DFT results

La12Ru2Pt5 (C2/m) by DFT-r2SCAN -> volume 30.9 Å³ per atom
Ba4PdPt3 (Pmm2) by DFT-r2SCAN -> volume 29.8 Å³ per atom
RbNaFeCl4 (P21) by r²SCAN+U+rVV10 -> volume 26.9 Å³ per atom
NbTe3 (Cmcm) by r²SCAN+rVV10 -> volume 27.7 Å³ per atom
Sr4AsBr5 (C2/m) by r²SCAN+rVV10 -> volume 35.4 Å³ per atom
Y5BiSb4 (R-3m) by r²SCAN+rVV10 -> volume 29.9 Å³ per atom
CaFeOSe (Pnma) by DFT-r2SCAN -> volume 18.8 Å³ per atom
C3H3N7O3 (P-1) by r²SCAN+rVV10 -> volume 10.4 Å³ per atom [observed: volume 10.86 Å³/atom (150 K, diffraction)]
FeSeO4 (Pnma) by r²SCAN+U -> volume 13.0 Å³ per atom
Cu2InAl3 (P-4m2) by DFT-r2SCAN -> volume 16.9 Å³ per atom
Ag5In (R32) by DFT-r2SCAN -> volume 17.9 Å³ per atom
Ca2Mg4Zn3 (C2/m) by DFT-r2SCAN -> volume 23.0 Å³ per atom
Sc4TiAs5 (I4/m) by DFT-r2SCAN -> volume 19.8 Å³ per atom
VW2Mo2 (R-3m) by DFT-r2SCAN -> volume 15.3 Å³ per atom
Sr3Ir4Al4 (I-43m) by DFT-r2SCAN -> volume 21.2 Å³ per atom
C4H10N2O2 (Pnma) by r²SCAN+rVV10 -> volume 9.2 Å³ per atom [observed: volume 10.03 Å³/atom (293 K, diffraction)]